DFT results

matlockite-type bismuthyl bromide / r2SCAN+D3(BJ) / calculated band gap 2.5 eV [expt.: band gap 2.64 eV (PbFCl type)]
orthorhombic AlGa2PSb2 in Imm2, no. 44 / PET-OMat-S (machine-learned potential) / volume 27 Å³ per atom
NbSSe, sheet, +3% biaxial strain in its plane / DFT-LDA / density of states within about 0.2 eV of the Fermi level 0.962 states/eV per atom / energy relative to the unstrained cell 23.91 meV/atom / mean in-plane stress, positive in tension 3.713 N/m
trigonal Hg3S2Se in P-3m1, no. 164, cell parameters taken from Pb3S2Se / WC (remark: doubtful) / density of states at the Fermi level 0.655 states/eV per atom
rhombohedral AlInN2 in R-3m, no. 166 / PET-OMat-S (machine-learned potential) / volume 11 Å³ per atom
ScNbS4 in P2/m / PBE+D3(BJ) / shortest distance from Sc to its first shell of neighbours 2.525 Å / longest distance from Sc to its first shell of neighbours 2.559 Å
tetragonal HfN5Ti2Zr2 in I4/mmm, no. 139, +1.2% isotropic strain within the (110) plane / DFT (PBE) / strain normal to the (110) plane -0.485 %
D022 VPd3 in I4/mmm, +2.4% biaxial strain in the (001) plane, other dimensions held / DFT (PBE) / density of states within about 0.2 eV of the Fermi level 0.852 states/eV per atom / mean Fermi velocity 2.840 10⁵ m/s / spin polarisation near the Fermi level 39.31 % / largest spin moment on one atom 0.671 μB
tetragonal Al4Ba in I4/mmm, no. 139, at 2 GPa / PBE+SOC / density of states within about 0.2 eV of the Fermi level 0.261 states/eV per atom
hexagonal C2SiTa in P63mc, no. 186 / SevenNet-0 (machine-learned potential) / volume 12 Å³ per atom
monoclinic Al3Ga2N8Y3 in Pm, no. 6 / r2SCAN meta-GGA / volume 13 Å³ per atom
cubic HfOSe in F-43m, no. 216 / HSE03 / calculated band gap 1.8 eV
monoclinic Ge8S2Se5Te in Pm, no. 6, -2% strain applied along the [100] axis / DFT-LDA / hole mass (harmonic mean over directions) 0.484 m_e
monoclinic Bi2Ge2S2Te3 in Cm, no. 8 / PBE0@PBE / calculated smallest direct gap 1.728 eV
ZrAs in Fm-3m / WC / volume 20 Å³ per atom [expt.: ZrAs (P63/mmc): volume 20.16 Å³/atom (diffraction)]
α-bismuth trioxide in P21/c, no. 14, +1.5% isotropic strain within the (010) plane / r2SCAN meta-GGA / longest distance from O to its first shell of neighbours 2.640 Å / strain normal to the (010) plane -1.536 %
full-Heusler Co2SnTi, at 4.5 GPa / DFT-LDA / mean Fermi velocity 1.959 10⁵ m/s / largest spin moment on one atom 0.825 μB [expt.: Co2SnTi (Fm-3m) at ambient pressure: ordered moment 1.03 μB (for Co, Moment per Co)]
trigonal Pt3SSe7Ti in P3m1, no. 156 / r2SCAN+D3(BJ)-ATM (remark: doubtful: it includes the strain energy of another functional's geometry) / formation energy -0.7 eV per atom
LiInSnSb2 in P-4m2 / DFT (PBEsol) / density of states within about 0.2 eV of the Fermi level 0.422 states/eV per atom
rhombohedral C2SiTi in R3m, no. 160, -0.8% strain applied along the [11-20] axis / DFT (PBEsol) / lattice constant a 3.168 Å / lattice constant c 16.01 Å / density 3.598 g/cm³ / mean distance to the nearest neighbour 1.925 Å / shortest distance from C to its first shell of neighbours 1.900 Å / longest distance from C to its first shell of neighbours 2.070 Å
Ge4SSe2Te in Pm, -2% uniaxial strain along [100] / rev-vdW-DF2 / energy relative to the unstrained cell 0.744 meV/atom / uniaxial stress, positive in tension -0.434 GPa
orthorhombic selenium in Pmma, no. 51, +3% isotropic strain within the (001) plane / r2SCAN+D4 / calculated band gap 0.0 eV [expt.: unstrained Se (hexagonal, P3121): band gap 1.74 eV (300 K)]
rhombohedral AlAsGaSb in R3m, no. 160 / DFT-LDA / elastic constant C13 31.35 GPa / elastic constant C33 128.6 GPa / elastic constant C44 33.12 GPa
NbVO5 in Cm / HSE06 hybrid DFT / calculated band gap 3.2 eV
rhombohedral Ga3O6Sc in R3, no. 146, cell parameters taken from Ga3AlO6 / DFT (PBE) / mean distance to the nearest neighbour 1.916 Å / mean distance from the Sc site to its 6 nearest neighbours 2.078 Å
monoclinic H2Na5P6Sb5 in Cm, no. 8, +1.5% shear, axes [100] and [010] / HSE06@PBE / calculated band gap 0.8 eV
trigonal N4Nb3Ru in P3m1, no. 156, +0.75% isotropic strain within the (0001) plane / r2SCAN meta-GGA / density of states within about 0.2 eV of the Fermi level 0.407 states/eV per atom
rhombohedral Cu3LiO2 in R-3m, no. 166, at 2.5 GPa / r2SCAN+D3(BJ) / hole mass (harmonic mean over directions) 0.526 m_e
AuAl2 in Fm-3m, on the lattice of AuGa2 / MACE-MPA-0 (machine-learned potential) / bulk modulus 68 GPa
face-centered cubic platinum / r2SCAN meta-GGA / elastic constant C44 63.60 GPa [expt.: C44 76.5 GPa (single crystal, 300 K)]
rhombohedral GePt2SiTi2 in R3m, no. 160 / PW91 / hole mass (harmonic mean over directions) 0.694 m_e
monoclinic yttrium niobate in P21, no. 4 / DFT (PBEsol) / formation energy -3.2 eV per atom